Simulation summary

Task: estimate the DFT (LDA) result for the (10-10) surface of h-MgO (space group P63/mmc) (12.1 Å film) (remark: doubtful: it includes the strain energy of another functional's geometry).
Answer: surface energy 1.34 J/m2
Experimentally, MgO (Fm-3m) has a surface energy of 1.2 J/m² (experimental).

Task: estimate the DFT-PBEsol result for the (111) surface of purple plague (AuAl2) (space group Fm-3m) (3.5 Å film).
Answer: surface energy 0.99 J/m2

Task: estimate the SevenNet-0 (machine-learned potential) result for Ga2AlSbAs2 (space group Imm2).
Answer: volume 25.7 Å³/atom

Q: What does HSE06@PBE give for the (100) surface of LiGaSSe (space group Pmn21) (5.8 Å film)?
A: The calculated smallest direct gap is 3.020 eV.

Task: estimate the DFT-PBEsol result for Se substituting for P in MoP (space group P-6m2) (under -0.8% of biaxial strain in the (0001) plane, 25% Se) (remark: doubtful: the average over energy may be far from the value at the Fermi level itself, and can even change the other way).
Answer: density of states within about 0.4 eV of the Fermi level 0.404 states/eV per atom

Q: What does PBE+D3(BJ) give for an ultrathin sheet of TiSnSe4 (space group #11) (2 layers thick)?
A: The ionization energy is 5.49 eV.

Task: estimate the LAK result for Se (space group Pm-3m).
Answer: density of states within about 0.4 eV of the Fermi level 0.512 states/eV per atom

Task: estimate the DFT-HSE06 result for a (0001) slab of α-quartz SiO2 (12.7 Å thick layer).
Answer: calculated band gap 5.43 eV
Experiment gives bulk SiO2 (quartz, P3121) a band gap of 9.0 eV (approximate).

Task: estimate the DFT (LDA) result for a neutral Al-on-In antisite (site 1 of 2) in In2Ga3AlAs6 (space group Pm) (24-atom cell).
Answer: calculated gap between filled and empty levels 0.161 eV

Task: estimate the GFN1-xTB (tight binding) result for a neutral V(S) center (site 1 of 4) in NbWS4 (space group #160) (supercell size: 24 atoms).
Answer: density of states within about 0.4 eV of the Fermi level 0.545 states/eV per atom

Q: What does PBE0@PBE give for a (110) slab of SnPtS4 (space group #74) (7.6 Å thick layer)?
A: The calculated smallest direct gap is 1.994 eV.

Task: estimate the DFT (LDA) result for chalcopyrite AgInTe2 (remark: doubtful: the gap is so narrow that the bands may be crossed or inverted).
Answer: calculated band gap 0.06 eV
Experimentally, AgInTe2 (I-42d) has a band gap of 1.04 eV.

Q: What does DFT-r2SCAN give for a sheet of MoW2Se3Te3?
A: The highest zone-centre vibration of the computed cell is 307.8 cm⁻¹.

Task: estimate the DFT-PBE result for the (100) surface of TiPdSi2 (space group Pmn21) (3.9 Å film).
Answer: work function 4.36 eV

Q: What does HSE06@PBE give for a neutral V(O) center in a sheet of ZnH2O2 (supercell size: 35 atoms)?
A: The calculated widest gap near the Fermi level is 3.913 eV and the calculated gap between filled and empty levels is 3.913 eV.

Q: What does DFT-PBEsol give for the (100) surface of HfMoSi (space group Pnma) (10.4 Å film)?
A: The work function is 3.42 eV.

Task: estimate the DFT-r2SCAN result for NiPdSi2 (space group #4).
Answer: density of states within about 0.2 eV of the Fermi level 0.268 states/eV per atom

Task: estimate the DFT-PBEsol result for a neutral V(Zn) center (next to 3 Se and 1 Te) in ordered ZnSe0.5Te0.5 (space group #156) (supercell size: 36 atoms).
Answer: mean outward shift of the defect site's first shell of neighbours -0.106 Å and largest shift of a host atom 0.246 Å

Task: estimate the DFT-PBEsol result for a (010) slab of ordered GeS0.5Te0.5 (space group #8) (6.0 Å thick layer).
Answer: surface energy 0.43 J/m2

Task: estimate the DFT-HSE06 result for HfSiO4 (space group #113).
Answer: calculated band gap 4.87 eV
When HfSiO4 (amorphous) is measured, the band gap is 6.0 eV.

Task: estimate the revPBE result for a (001) slab of rock-salt InTe (9.4 Å thick layer).
Answer: calculated band gap 0.00 eV
Experimentally, bulk InTe (tetragonal TlSe-type, I4/mcm) has a band gap of 0.4 eV (77 K, scanning tunnelling spectroscopy).

Q: What does DFT-PBE give for ordered Mg0.6Zn0.1Cd0.3O (space group #6)?
A: The energy of formation is -1.99 eV/atom.

Task: estimate the DFT-PBEsol result for a Li(Cd) center (site 4 of 6) in Cd6S5Te (space group #156) (dopant: Li, 16.7%) (remark: doubtful).
Answer: lattice constant c 20.68 Å, mean distance from the doped site to its 4 nearest neighbours 2.475 Å and change in volume per atom -2.449 %

Task: estimate the PBE+D3(BJ) result for AlCl3 (space group #12).
Answer: lattice constant a 5.930 Å, lattice constant b 10.26 Å, lattice constant c 6.124 Å, density 2.504 g/cm³, mean distance to the nearest neighbour 2.331 Å and β of the conventional cell 108.4 °
In experiments on AlCl3 (C2/m), a = 5.914, b = 10.234, c = 6.148 Å (diffraction structure refinement, on the paper's own axes) and the density is 2.44 g/cm³ (288 to 298 K).